Simulation summary

Calculations on Fe2Ni3 (100) (space group #12) (7.2 Å thick layer) with PBE yield a D(E) averaged from about 0.2 eV below to about 0.2 eV above E_F of 1.127 states/eV per atom, a spin polarisation of the electronic states near the Fermi level of -71.77 % and a maximum site-projected spin moment of 2.834 μ_B.

With PBE, we obtain for BeGeAs2 (11-20) (space group #160) (7.7 Å thick layer) an electron affinity (EA) of 4.68 eV.

Calculations on a two-dimensional crystal of VOCl (space group #59) (1L nanosheet) with RPBE yield a magnetic moment of 0.67 Bohr magnetons per atom.

With LDA, we obtain for Te substituting for As (site 1 of 2) in In2Al2AsSb3 (space group Pm) (1 in 4) (remark: doubtful: it includes the strain energy of another functional's geometry) a ΔE_sub of 0.57 eV.

With r2SCAN, we obtain for Ti2CN (110) (space group #123) (6.4 Å thick layer) (remark: doubtful: it includes the strain energy of another functional's geometry) a specific surface energy of 1.56 J m⁻².

Calculations on a sodium substitutional on hafnium (Na_Hf) (site 1 of 2) in Hf2NbTi5Si8 (space group #25) (1/4 substitution) with LDA (remark: doubtful: it includes the strain energy of another functional's geometry) yield a ΔE_sub of 2.31 eV.

With PET-OMat-S (machine-learned potential), we obtain for ordered Sc0.5Al0.5N (space group #115) an energy of mixing ΔE_mix (reference states: AlN and ScN, both in space group F-43m) of 103.5 meV/atom.

With PBEsol, we obtain for MgAg2La (110) (space group #225) (5.0 Å thick layer) a mean nearest-neighbour (NN) spacing of 2.875 Å, a film thickness t from the outermost nuclear positions of 2.844 Å and a minimum nearest-neighbour distance of 2.852 Å.

Calculations on a two-dimensional crystal of MoSSe with HSE06@PBE (remark: doubtful) yield an ionization energy of 6.12 eV.

Calculations on the (010) surface of NbWB2 (space group Amm2) (6.4 Å film) with LDA yield a D(E) averaged from about 0.2 eV below to about 0.2 eV above E_F of 0.512 states/eV per atom.

Calculations on ordered Sn0.5Si0.5O2 (space group #4) with PBE (remark: doubtful) yield a directionally averaged hole effective mass (harmonic mean) of 4.828 m_0.

With r2SCAN, we obtain for Mo (110) (8.9 Å thick layer) (remark: doubtful: it includes the strain energy of another functional's geometry) a specific surface energy of 3.06 J m⁻². As measured, Mo (Im-3m) has a mean surface energy of 1.96 J/m² (solid at melting point).

With r2SCAN, we obtain for Ti2MnCo (space group #123) (remark: doubtful: it includes the strain energy of another functional's geometry) a formation enthalpy of -0.31 eV per atom.

With LDA, we obtain for Li3Sb (space group Pm-3m) a volume per atom of 17.1 Å³/atom. When Li3Sb (Fm-3m) is measured, the volume is 17.64 Å³/atom (diffraction).

With PBEsol, we obtain for a phosphorus substitutional on carbon (P_C) in zinc-blende GeC (dopant: P, 25%) (remark: doubtful) a net spin magnetic moment per cell of 0.216 μ_B and a maximum site-projected spin moment of 0.011 μ_B.

With SevenNet-l3i5 (machine-learned potential), we obtain for the (111) surface of L12 AuCu3 (space group Pm-3m) (4.3 Å film) a specific surface energy of 1.08 J m⁻².

Calculations on tetragonal EuTiO3 with LDA yield a calculated band gap of 0.00 eV.

Calculations on a neutral Pt-on-Bi antisite in HfPtBi (space group I4mm) (27-atom cell, from the pure elements) with PBE yield a formation energy of -0.90 eV.

Calculations on BaCa3Zn2N4 (space group Amm2) with PBE yield a mass density of 4.050 g/cm3, a mean nearest-neighbour (NN) spacing of 2.082 Å, a lattice constant a of 5.325 Å, a unit-cell parameter b of 5.383 Å, a c of 12.71 Å and an average distance between Ca and its 5 nearest neighbours of 2.633 Å.

Calculations on ZrGe (100) (space group #62) (10.6 Å thick layer) with SevenNet-0 (machine-learned potential) yield a specific surface energy of 1.79 J m⁻².

With PBEsol, we obtain for HfC (space group #194) a D(E) averaged from about 0.4 eV below to about 0.4 eV above E_F of 0.100 states/eV per atom.

Calculations on Mg2Hg (100) (space group #62) (9.2 Å thick layer) with r2SCAN yield a work function φ of 3.54 eV.

With HSE06@PBE, we obtain for a neutral oxygen vacancy defect (Vac_O) (site 1 of 4) in monoclinic LaTaO4 (supercell of 24 atoms) a calculated width of the largest electronic gap close to E_F of 3.879 eV and a calculated highest occupied to lowest unoccupied eigenvalue gap of 1.372 eV.

Calculations on LaB6 (space group #221) with LDA yield a D(E) averaged from about 0.4 eV below to about 0.4 eV above E_F of 0.121 states/eV per atom.

Calculations on Ta substituting for Nb (next to 3 S and 3 Se) in NbMoSSe3 (space group P3m1) (25% Ta) with rev-vdW-DF2 yield a D(E) averaged from about 0.4 eV below to about 0.4 eV above E_F of 0.369 states/eV per atom.

With r2SCAN, we obtain for lacunar spinel V4GaS8 (001) (space group #216) (4.8 Å thick layer) (remark: doubtful) an ionization energy of 5.33 eV.

Calculations on a two-dimensional crystal of rhombohedral WS2 (N = 4 layers) with PBE+D3(BJ) yield a cleavage energy E_cl of 0.58 J m⁻².

With PBE, we obtain for ScAuGe (11-20) (space group #186) (6.5 Å thick layer) a work function φ of 4.33 eV.

With HSE06, we obtain for a neutral Te vacancy (site 3 of 5) in a sheet of Bi2Sb2SeTe5 (20-atom cell) a maximum site-projected spin moment of 0.000 μ_B.

With SevenNet-0 (machine-learned potential), we obtain for a neutral Sc interstitial in Y2Sc3N5 (space group C2/m) (30-atom cell, from the pure elements) a formation energy of 3.84 eV.

With AM05, we obtain for Cd3ZnTe2Se2 (space group #38) a directionally averaged hole effective mass (harmonic mean) of 0.161 m_0 and an energy of mixing ΔE_mix (reference states: Cd3ZnTe4 and Cd3ZnSe4, both in space group Amm2) of 17.27 meV/atom.

With PBE, we obtain for a neutral H interstitial in NaLiNb2O6 (space group R3) (40-atom cell) a maximum host-atom displacement of 0.453 Å.